Compound	Symmetry	Case	Functional	Remark	Result	observed
rhombohedral W2CSi	R-3m	on the lattice of Ta2CSi	GGA-PBEsol	-	density of states within about 0.2 eV of the Fermi level 0.723 states/eV per atom; mean Fermi velocity 3.940 10⁵ m/s	-
orthorhombic GaAlPSb	I2_12_12_1	-	WC	-	electron effective mass 0.08 m_e	-
hexagonal NbN	P6_3/mmc	on the lattice of ZrN	MS2	-	density of states within about 0.2 eV of the Fermi level 0.281 states/eV per atom	-
tetragonal Li2VTe2	P-4m2	-	GGA-PBE	-	theoretical band gap 0.00 eV	-
Mn2Co4SiSb	R-3m	-	LDA (VWN)	-	theoretical band gap 0.00 eV	-
rhombohedral NiPt	R-3m	spins alternating (11-20) planes	GGA-PBEsol	-	magnetic moment 0.00 μB/atom	NiPt (disordered, Fm-3m): saturation moment per atom = 0.25 μB (disordered, vibrating sample magnetometer)
Li5BiO	F-43m	at 4 GPa	PBE+D3(BJ)	-	electron effective mass 0.07 m_e	-
cubic WO3	Im-3	-	GGA-PBEsol	-	volume 13.8 Å³/atom	WO3 (P21/c): volume = 13.24 Å³/atom (diffraction)
zinc-blende GaN	F-43m	-	GFN1-xTB (tight binding)	-	energy relative to the wurtzite structure -10.82 meV/atom	-
rhombohedral GePb6C7	R3m	-	rev-vdW-DF2	-	density 9.332 g/cm³; mean distance to the nearest neighbour 2.039 Å; lattice constant a 3.127 Å; lattice constant c 88.22 Å; mean distance from the Pb site to its first shell of neighbours 2.533 Å	-
orthorhombic VCoSi	Pnma	+2.25% shear strain between [001] and [010]	GGA-PBEsol	-	mean distance to the nearest neighbour 2.298 Å; shortest distance from Co to its first shell of neighbours 2.209 Å; longest distance from Co to its first shell of neighbours 2.256 Å	-
orthorhombic Cd5SeTe4	Imm2	-	TPSS	-	electron effective mass 0.07 m_e	-
LiBeP	P4/nmm	+1.5% biaxial strain in the (001) plane	GGA-PBEsol	-	energy relative to the unstrained cell 2.978 meV/atom; mean in-plane stress, positive in tension 2.456 GPa	-
L12 PtNi3	Pm-3m	-	WC	-	spin polarisation near the Fermi level -65.74 %; largest spin moment on one atom 0.734 μB	-
rocksalt HgSe	-	-	MS2	doubtful: it includes the strain energy of another functional's geometry	energy relative to the P3121 structure 2.50 meV/atom	-
PbBr2	-	2D form	HSEsol	-	electron affinity 4.24 eV	-
monoclinic Bi2Sb2SeTe5	Cm	+4.5% uniaxial strain along [010], other dimensions held	PBE+D3(BJ)	-	energy relative to the unstrained cell 14.35 meV/atom; uniaxial stress, positive in tension 3.080 GPa	-
GaP	-	on the lattice of InP	MACE-MPA-0 (machine-learned potential)	-	bulk modulus 17 GPa	unstrained GaP (zincblende, F-43m): bulk modulus = 88.2 GPa (ultrasonic)
orthorhombic HfTi2WO8	Imm2	-	r²SCAN	-	formation energy -3.11 eV/atom	-
orthorhombic V3SiO8	I222	-	r²SCAN	-	largest spin moment on one atom 1.220 μB	-
rhombohedral Sn2Te3S	R-3m	-	MACE-MPA-0 (machine-learned potential)	-	elastic constant C44 6.12 GPa; Poisson's ratio (Hill average) 0.363; longitudinal speed of sound in a polycrystal 2.399 km/s; transverse speed of sound in a polycrystal 1.113 km/s; elastic Debye temperature 118.2 K	-
rhombohedral Zn2SeTe	R3m	-	r²SCAN	-	density 5.470 g/cm³; mean distance to the nearest neighbour 2.503 Å; lattice constant a 4.170 Å; lattice constant c 20.40 Å; mean distance from the Zn site to its 4 nearest neighbours 2.554 Å	-
trigonal Zn3S2Se	P3m1	-	r²SCAN	-	lattice constant a 3.874 Å; lattice constant c 18.99 Å; density 4.564 g/cm³; mean distance to the nearest neighbour 2.355 Å; shortest distance from Se to its first shell of neighbours 2.410 Å; longest distance from Se to its first shell of neighbours 2.452 Å	-
In5GaTe2Se4	-	2D form	GGA-PBE	-	hole mass (harmonic mean over directions) 0.237 m_e	-